## tetragonal Hf3Cu (#123)
PET-OMat-S (machine-learned potential) results
lowest optical phonon frequency at Γ (imaginary shown as negative): 88.06 cm⁻¹

## tetragonal Al2TeSe4 (#87), under 0.5 GPa pressure
DD-PBE0 results
calculated direct gap Eg,dir: 2.483 eV

## tetragonal RhCdAuZn3 (#139)
r2SCAN+SOC results
calculated band gap Eg: 0.00 eV

## Ti5WSb2 (P-4m2)
PBEsol results
elastic stiffness c44: 5.70 GPa
Poisson's ratio from the Hill-averaged bulk and shear moduli: 0.423

## Mn2GeSiAs4 (I-4)
SevenNet-l3i5 (machine-learned potential) results
remark: not the ground state
V/N: 23.7 Å³ per atom

## triclinic RuSi4P4 (#1)
HSE06 results
V/N: 16.6 Å³ per atom

## rhombohedral CoPdNi2 (#160), (0001) plane strained biaxially by +2.4%, remaining dimensions unchanged
HISS results
remark: doubtful: the cell isn't fully relaxed
near-Fermi-level density of states (DOS, window half-width ≈ 0.2 eV): 0.285 states/eV per atom
spin polarisation in the vicinity of the Fermi level: -20.89 %
maximum site-projected spin moment: 1.976 Bohr magnetons
E(ε) − E(0): -19.92 meV per atom
avg. in-plane stress (+ = tension): -0.329 GPa

## tetragonal ordered In0.5Ga0.25Al0.25P (#115)
PET-OMAD-S (machine-learned potential) results
heat of formation: -0.33 eV per atom

## Cs2Ca2Br5Cl (Amm2)
PBEsol results
heat of formation: -2.17 eV per atom

## BaAgI2Br (C2)
r2SCAN results
⟨dNN⟩ for I: 2.857 angstrom
⟨dNN⟩ for Br: 2.706 angstrom

## orthorhombic ordered In0.8Ga0.2Sb (#44)
HISS results
calculated band gap Eg: 0.58 eV
experiment: In0.8Ga0.2Sb (alloy, F-43m): band gap 0.23 eV (polycrystal, 300 K, electrical and optical)

## TaMoRu3Ir3 (P-6m2)
OFR2 results
near-Fermi-level density of states (DOS, window half-width ≈ 0.2 eV): 0.758 states/eV per atom

## trigonal In2Ga4As3Sb3 (#156)
PET-OMat-S+D3(BJ) (machine-learned potential) results
remark: without LO-TO splitting
highest Γ-point phonon frequency: 253 cm⁻¹

## rhombohedral Mg3Nb2O8 (#166), in the unit cell of Mg3V2O8
revM11 results
calculated direct gap Eg,dir: 11.92 eV

## rhombohedral ordered In0.4Al0.6P0.8Sb0.2 (#160), -1% (11-20) biaxial strain
HSE06 results
a-axis lattice constant: 4.061 angstrom
unit cell dimension c: 49.71 angstrom
ρ: 3.870 g/cm^3
mean distance to the closest neighbouring atom: 2.438 angstrom
shortest center-to-vertex distance in the Al coordination polyhedron: 2.346 angstrom
longest Al–neighbour distance in the first coordination sphere: 2.635 angstrom

## monoclinic ordered GaTa0.5Nb0.5O4 (#8)
BEEF-vdW results
remark: doubtful
harmonic mean of the directional hole effective masses: 2.979 mₑ

## rhombohedral Cd2Zn5Se7 (#160), in the unit cell of Cd2Zn5S7
r2SCAN results
mean distance to the closest neighbouring atom: 2.367 angstrom
mean Se-site bond distance (CN = 4): 2.399 angstrom

## cubic Cr3Al (#225)
PBEsol results
remark: doubtful
lowest optical phonon frequency at Γ (imaginary shown as negative): 201.1 cm⁻¹

## wurtzite BP, -3% (0001) biaxial strain
PET-OMAD-S (machine-learned potential) results
V/N: 11.0 Å³ per atom
experiment: unstrained BP (F-43m): volume 11.77 Å³/atom (diffraction)

## cubic IrGe2 (#225)
LAK results
near-Fermi-level density of states (DOS, window half-width ≈ 0.2 eV): 0.405 states/eV per atom
average Fermi velocity: 7.513 10⁵ m/s

## CsRb2InBr4 (P2/m)
optB88-vdW results
remark: doubtful: it includes the strain energy of another functional's geometry
heat of formation: -1.78 eV per atom

## HfTi3CN3 (Pm-3m)
BEEF-vdW results
heat of formation: -1.49 eV per atom

## trigonal SnW4S3Se7 (#156)
LDA results
V/N: 19.8 Å³ per atom

## PbWS4 (P1)
r2SCAN+rVV10 results
near-Fermi-level density of states (DOS, window half-width ≈ 0.4 eV): 0.445 states/eV per atom
max. Γ phonon freq. (computed cell): 385.3 cm⁻¹

## MgGeN2 (R-3m)
PBEsol results
total (electronic + ionic) dielectric constant: 22.0

## rhombohedral Li4BaAs2 (#166)
PET-OMAD-S (machine-learned potential) results
Voigt–Reuss–Hill shear modulus: 28.46 GPa
Hill-averaged Young's modulus: 67.28 GPa
elastic stiffness c11: 80.03 GPa
elastic stiffness c12: 15.80 GPa
elastic stiffness c13: 11.09 GPa
elastic stiffness c33: 81.39 GPa

## BaIn2PbO6 (R-3)
PBEsol results
remark: without LO-TO splitting
highest Γ-point phonon frequency: 497 cm⁻¹

## GeSi4 (I-4m2)
LDA results
V/N: 20.0 Å³ per atom

## Pd4ZnCuAl2 (Cmmm)
LDA results
near-Fermi-level density of states (DOS, window half-width ≈ 0.4 eV): 0.335 states/eV per atom

## triclinic K6B2SbAsP2 (#1)
SevenNet-l3i5 (machine-learned potential) results
incompressibility: 14 GPa

## Hf2PtSe4Te2 (P3m1)
r2SCAN+rVV10 results
remark: without LO-TO splitting
highest Γ-point phonon frequency: 220 cm⁻¹

## hexagonal Ca2PdAuP2 (#187)
rVV10 results
V/N: 21.0 Å³ per atom